Mg2ZnO3 in P-3m1
functional: r²SCAN
hole polaron binding energy: 348 meV

Hf2ON2 in I4/mmm, Fe on Hf's site
functional: r2SCAN with HSE06 band edges
classical electron capture barrier for charge state 0: 0.25 eV

AlAsO3 in R-3
functional: r2SCAN+rVV10 and r2SCAN
m_pol (holes): 2.1 m_e

Zr3O3N2 in Cmcm
functional: r2SCAN with HSE06 band edges
p-type Fermi-level pinning energy relative to the valence band maximum: 2.46 eV
n-type doping limit (E_CBM − EF): 1.54 eV

SrAgAs in P63/mmc
functional: HSE06 + SOC
carrier concentration n = p in the undoped material at 300 K: 1.4e+15 cm^-3
carrier concentration n = p in the undoped material at 600 K: 1.2e+17 cm^-3
carrier concentration n = p in the undoped material at 900 K: 8.9e+17 cm^-3

CrPdPt2 in P4/mmm
functional: r2SCAN + SOC
magnetocrystalline anisotropy K: -1.23 MJ/m³
magnetic anisotropy ΔE: -0.45 meV per magnetic atom

WO3 in P21/c, Cl on O's site, site 4e at 0.25 0.18 0.49, in the growth that favours it most
functional: r2SCAN with HSE06 band edges
remark: further charges may be stable
defect formation energy at the valence band maximum (q = 0): 1.44 eV

rhombohedral Bi2Te3 in R-3m
functional: r2SCAN + SOC
remark: The undoped crystal's own electrons and holes change the coefficient by 10 μV/K or more up to 10¹⁹ per cm³ at 300 K, up to 10²⁰ at 600 K and up to 10²⁰ at 900 K, and the second set's often at heavier doping and lower temperature too. Those values hang on the gap, and on giving electrons and holes the same relaxation time. r2SCAN usually makes a gap too narrow. HSE06 gives these bands a gap of 0.09 eV
undoped thermopower at 300 K with ∇T along a: 8 uV/K
undoped thermopower at 900 K with ∇T along a: -8 uV/K

Sr6RhAu2N in P21/c, 197Au Mössbauer spectroscopy
functional: r²SCAN
ΔEQ(Au): 1.02 mm/s
Vzz(Au): 8.89 ×10²¹ V/m²
EFG asymmetry (Au): 0.73

Mn3TiS6 in R3
functional: r²SCAN
1D u_rms(Mn) at 0 K: 0.047 Å
1D u_rms(Ti) at 0 K: 0.049 Å
1D u_rms(S) at 0 K: 0.053 Å

Cs6Br3Cl2 in C2/m
functional: HSE06
theoretical min. direct gap: 0.86 eV

PtSe2O5 in C2/c
functional: r2SCAN+rVV10 and r2SCAN
electron Fröhlich coupling constant: 1.93
electron polaron binding energy: 93 meV
polaron-renormalized electron effective mass: 2.5 m_e

RaFeIO6 in P312
functional: r2SCAN + SOC
orbital magnetic moment of iron with spins along [−0.09 0 1]: 0.015 μ_B
orbital magnetic moment of iron with spins along [1 0 0.07]: 0.015 μ_B

BiMgF6 in R-3
functional: r²SCAN
ΔHf: -2.77 eV atom⁻¹

WMo2Se4S2 in P3m1, conduction-band electrons
functional: HSE06 + SOC
maximum PF/τ at 300 K: 6.3 ×10¹⁰ W/(m K² s)
maximum PF/τ at 600 K: 18 ×10¹⁰ W/(m K² s)
maximum PF/τ at 900 K: 31 ×10¹⁰ W/(m K² s)

Bi12SnO20 in I23, Sn-on-Bi antisite, under the most favorable growth conditions for the defect
functional: r2SCAN with HSE06 band edges
defect formation energy at the valence band maximum (q = +1): -0.62 eV

TiSnO4 in Cm, interstitial Ti
functional: r2SCAN with HSE06 band edges
remark: further charges may be stable
charge-state transition level (4+/3+) under the CBM: 0.85 eV

BiTe in P-3m1, positive charge carriers (holes)
functional: HSE06 + SOC
absolute Seebeck coefficient S(T = 600 K) at doping level N = 1e+18 cm⁻³: 6 uV/K
absolute Seebeck coefficient S(T = 600 K) at doping level N = 1e+21 cm⁻³: 13 uV/K

BiTaO4 in Pnna, Ta monovacancy, under the most favorable growth conditions for the defect
functional: r2SCAN with HSE06 band edges
defect formation energy at the valence band maximum (q = +3): 3.02 eV

NiHf2S4 in Cm
functional: HSE06 + SOC
Seebeck coefficient at zero doping and 600 K with 1/τ(E) ∝ DOS(E): 369 uV/K
Seebeck coefficient at zero doping and 900 K with 1/τ(E) ∝ DOS(E): 175 uV/K

baryte (BaSO4), Sm-on-Ba substitution, under the most favorable growth conditions for the defect
functional: r2SCAN with HSE06 band edges
formation energy with the Fermi level at midgap: 1.17 eV

Al2CTe in I-42d
functional: r²SCAN
Fröhlich α (holes): 0.803
hole polaron binding energy: 49 meV

CsCr3S3 in P63/m
functional: r2SCAN shifted to the HSE06 gap
α at 589 nm (direct transitions only): 5.7 per μm

Ti5Ge3 in P63/mcm
functional: r2SCANh
ΔHf: -0.76 eV atom⁻¹
measured: formation enthalpy -558 kJ/mol (by the third law with an estimated entropy, at 298 K, by Knudsen effusion mass spectrometry)

Ba6Rh2Pd in P-31m
functional: r²SCAN
crystal binding energy relative to isolated atoms: 3.30 eV atom⁻¹
density of states at the Fermi level: 0.49 per eV per atom
unrenormalized Sommerfeld coefficient γ0: 10.44 mJ/(mol K²)
density: 5.00 g/cc

Cs3Au2Br in P4/mmm
functional: r²SCAN
Vzz(Au): 0.189 ×10²¹ V/m²
EFG asymmetry (Au): 0.00
absolute value of eQV_zz/h at the gold nucleus: 2.50 MHz
max. NQR freq. (Au): 1.25 MHz

filled skutterudite EuPt4Ge12
functional: r²SCAN
Vzz(Pt): 5.80 ×10²¹ V/m²
EFG asymmetry (Pt): 0.02

Sr2Ir2Zn3 in C2/m
functional: r²SCAN
absolute value of eQV_zz/h at the iridium nucleus: 495 MHz
max. NQR freq. (Ir): 260 MHz

fluorite CeO2, based on the r2SCAN crystal structure
functional: G₀W₀@PBE
theoretical min. direct gap: 3.53 eV
measured: smallest direct gap 3.27 eV (cubic fluorite, powder, UV-vis absorption)

Sr2O(CN2) in R-3m, N-on-O antisite, under the most favorable growth conditions for the defect
functional: r2SCAN with HSE06 band edges
formation energy with the Fermi level at midgap: 0.62 eV

CsAuPo in Pmma, 197Au Mössbauer spectroscopy
functional: r2SCAN+rVV10
ΔEQ(Au): -4.26 mm/s
Vzz(Au): -38.6 ×10²¹ V/m²
EFG asymmetry (Au): 0.50

ScFe3B2 in P6/mmm
functional: r2SCAN + SOC
magnetocrystalline anisotropy K: 0.82 MJ/m³
magnetic anisotropy ΔE: 0.11 meV per magnetic atom
magnetic anisotropy field HK: 2.5 T
dimensionless magnetic hardness (κ): 1.21
theoretical (BH)_max: 140 kJ/m³